## Pt3Re (I4/mmm)
PBEsol results
average DOS within approximately ±0.2 eV of the Fermi level: 0.653 states/eV per atom
mean Fermi velocity ⟨vF⟩: 5.215 10⁵ m/s
polycrystalline shear modulus in the Voigt-Reuss-Hill approximation: 156.2 GPa
VRH Young's modulus: 404.6 GPa
C11: 478.5 GPa
C12: 259.1 GPa

## CSi3 (Cmcm)
PBEsol results
lowest Γ-point phonon frequency excluding acoustic modes (imaginary reported as negative): 132.4 cm^-1

## powellite (MoCaO4)
RPA@r²SCAN results
E_form: -2.63 eV per atom
measured: formation enthalpy = -1546 kJ/mol (tetragonal, 298 K)

## Sn2YMg (P4/mmm), [001]–[110] shear strain: +2.25%
LDA results
average DOS within approximately ±0.2 eV of the Fermi level: 0.460 states/eV per atom
mean Fermi velocity ⟨vF⟩: 6.869 10⁵ m/s
E_strained − E_unstrained: 1.243 meV atom⁻¹
shear stress τ: 0.749 GPa

## RuTiAl (I4mm)
PBEsol results
atomic volume: 14.4 Å^3/atom

## PtZrHfS6 (P3m1)
rVV10 results
atomic volume: 21.7 Å^3/atom

## Y2Co2Cu (Immm)
PBEsol results
E_form: -0.18 eV per atom

## Bi2LaO4Br (P4/mmm), +0.8% uniaxial deformation along [100]
vdW-DF3-opt1 results
E_strained − E_unstrained: 0.408 meV atom⁻¹
uniaxial stress (+ tensile, − compressive): 0.913 GPa

## MgPbSSe (P-4m2), in the unit cell of CdMgSSe
r2SCAN results
lowest Γ-point phonon frequency excluding acoustic modes (imaginary reported as negative): -83.45 cm^-1

## ordered Ga0.5Al0.5As0.5Sb0.5 (Pmm2)
PBEsol results
atomic volume: 25.7 Å^3/atom

## AlN (Fm-3m), -3.6% biaxial strain in the (001) plane, other dimensions held
PBEsol results
lowest Γ-point phonon frequency excluding acoustic modes (imaginary reported as negative): 439.0 cm^-1
average electronic part of the relative permittivity: 4.960
n_avg (long-wavelength limit, mean over directions): 2.227
refractive index difference ne − no: 0.039
measured: unstrained AlN (P63mc): electronic permittivity = 4.6, refractive index = 2.15 (at 413.3 nm)

## wurtzite GaP
PET-OMAD-S (machine-learned potential) results
energy relative to zinc blende: 6.24 meV atom⁻¹

## Ni2Ge3O8 (C2/m)
PBEsol+U results
remark: doubtful
hole conductivity effective mass (directional harmonic mean): 1.626 m₀

## Na2CdSnSe2S2 (C2)
r²SCAN+D3(BJ) results
average electronic part of the relative permittivity: 4.495
n_avg (long-wavelength limit, mean over directions): 2.120

## PbSn5Te6 (P-31m)
LAK results
atomic volume: 36.0 Å^3/atom

## LaOBr (P4/nmm), pressurized to 1.5 GPa
r2SCAN results
calculated E_gap: 4.20 eV
measured: LaOBr (P4/nmm) at ambient pressure: band gap = 5.35 eV (powder, diffuse reflectance)

## CaNaClBr2 (Cmcm)
HSE06 results
atomic volume: 28.5 Å^3/atom

## ordered Si0.5Ge0.3Sn0.2 (R3m)
PET-OMat-S (machine-learned potential) results
bulk elastic modulus: 62 GPa

## PtSn2Mo2S10 (P-3m1)
rVV10 results
lowest Γ-point phonon frequency excluding acoustic modes (imaginary reported as negative): 17.52 cm^-1

## ZnCu2I4 (I-42m)
r2SCAN results
electron band mass: 0.27 m₀

## CuTiHf (P4/mmm)
HSE12+SOC results
remark: doubtful: the average over energy may be far from the value at the Fermi level itself, and can even change the other way
average DOS within approximately ±0.2 eV of the Fermi level: 0.304 states/eV per atom

## CdCa3O4 (Pmmm)
LDA results
electron band mass: 0.36 m₀

## Ga4B2As3Sb3 (P3m1)
LDA results
lowest Γ-point phonon frequency excluding acoustic modes (imaginary reported as negative): 33.96 cm^-1

## ordered Al0.25In0.75 (P63/mmc)
HSE06 results
average DOS within approximately ±0.4 eV of the Fermi level: 0.398 states/eV per atom
highest zone-center phonon frequency of the computed cell: 136.3 cm^-1

## Pd3NiSi2 (P-4m2)
r2SCAN results
E_form: -0.53 eV per atom

## AuAg2 (I4/mmm), +1% equibiaxial strain in (001)
HSE06 results
remark: without LO-TO splitting
highest-frequency Γ mode without LO–TO splitting: 142 cm^-1

## BiCa2Sb2 (Immm)
r²SCAN+SOC results
atomic volume: 30.6 Å^3/atom

## AlAg2KF6 (Fm-3m)
r2SCAN results
E_form: -2.53 eV per atom

## ZnRu2P (P4/mmm)
rev-vdW-DF2 results
remark: without LO-TO splitting
highest-frequency Γ mode without LO–TO splitting: 327 cm^-1

## BeHgMgS3 (Imm2), -3% equibiaxial strain in (001)
HSE06 results
lowest Γ-point phonon frequency excluding acoustic modes (imaginary reported as negative): 36.36 cm^-1

## AgNaK2F6 (Fm-3m)
r2SCAN results
calculated density: 3.498 g/cm³
mean nearest-neighbor separation: 2.266 Å
lattice constant a: 8.497 Å
mean bond length between the Ag site and its 6 nearest neighbours: 2.067 Å

## ordered Hf0.25Zr0.5Ti0.25O2 (I-42m), -1% equibiaxial strain in (001)
G0W0+BSE results
binding energy E_bind of the lowest momentum-direct exciton: 0.675 eV
excitation energy of the lowest-lying bright excitonic state: 5.270 eV
RI at 589 nm (incl. excitons): 2.268